Benchmark for C10H5BrO3 (P-1)

Volume. Calculations give 10.72 Å³/atom with r²SCAN+rVV10. In the lab it is 11.13 Å³/atom (100 K, diffraction).